Simulation summary

MgAl2O4 spinel (Fd-3m), -3% biaxial strain in the (001) plane / LDA / electron effective mass 0.38 electron masses
NaPCO (R3m) / PBEsol / electron effective mass 1.52 electron masses
wurtzite BeO (P63mc) / LDA / electron effective mass 0.67 electron masses
tetragonal Al2GaN3 (#139) / r2SCAN / electron effective mass 0.49 electron masses
2H-SnS2 (P-3m1), -0.5% biaxial strain in the (0001) plane / LDA (VWN) / electron effective mass 0.36 electron masses
InGaAl2P4 (P-42m) / PBEsol / electron effective mass 0.19 electron masses
zinc-blende BP, applied [110]–[001] shear of +2.25% / revPBE (remark: doubtful) / electron effective mass 0.32 electron masses; vs experiment: unstrained BP (zincblende, F-43m): electron mass 0.67 m_e (300 K)
trigonal CaZnSe2 (#156) / WC / electron effective mass 0.14 electron masses
tetragonal ordered InP0.75As0.25 (#121) / LDA / electron effective mass 0.03 electron masses
antifluorite Li2Se, uniaxially strained by +1.6% along [001] / PBE / electron effective mass 0.38 electron masses
chalcopyrite LiGaSe2 / LDA / electron effective mass 0.23 electron masses
beta-Li3Sb, uniaxially strained by +1.6% along [110] / PBE / electron effective mass 0.37 electron masses
chalcopyrite-type LiPN2, at 5 GPa / PBEsol / electron effective mass 0.43 electron masses
rutile SnO2 (P42/mnm) / LDA / electron effective mass 0.19 electron masses; vs experiment: electron mass 0.3 m_e (density-of-states)
fluorite CdF2, at 2.5 GPa / PBE+SOC / electron effective mass 0.38 electron masses; vs experiment: CdF2 (Fm-3m) at ambient pressure: electron mass 0.4 m_e
rock-salt CsBr / PBEsol / electron effective mass 0.37 electron masses
NaCl-type SrSe, uniaxially strained by -0.8% along [110] / PBE (remark: doubtful) / electron effective mass 0.38 electron masses
tetragonal ordered ZnS0.5Te0.5 (#115), +1.2% isotropic strain within the (001) plane / optB86b-vdW / electron effective mass 0.12 electron masses
elpasolite Cs2NaYF6 (Fm-3m) / PBEsol / electron effective mass 0.45 electron masses
tetragonal ordered Ga0.5Al0.5P (#115), -2% isotropic strain within the (001) plane / PBEsol / electron effective mass 0.43 electron masses
wurtzite AlSb (P63mc) / PBE / electron effective mass 0.15 electron masses; vs experiment: AlSb (zincblende, F-43m): electron mass 0.39 m_e
cubic Li3AgCl4 (#221) / PBEsol / electron effective mass 0.32 electron masses
WZ InP / PBE / electron effective mass 0.06 electron masses; vs experiment: InP (P63mc): electron mass 0.078 m_e (nanostructure, along c, magneto-photoluminescence up to 29 T)
w-BN (P63mc), +2.25% shear strain between [11-20] and [0001] / PBEsol / electron effective mass 0.41 electron masses